open-framework silicon (Si24) (Cmcm, #63), neutral V_Si defect (site 2 of 3), 60-atom cell; HSE03 (remark: doubtful); total spin moment ms of the cell 0.000 μB
PbBr2 (Cmce), sheet, 1 layer; HSE06@PBE; computed Eg 3.7 eV [lab value: bulk PbBr2 (Pnma): band gap = 4.1 eV (8 K, two-photon excitation spectroscopy)]
Mo3S4SeTe (Cm, #8); r2SCAN+D3(BJ); average interlayer distance d 6.480 angstrom
tin dioxide(0001) (P3221, #154), 10.6 Å film; GGA-PBE; ionization energy 7.5 eV [lab value: SnO2 (P42/mnm): ionisation energy = 8.6 eV]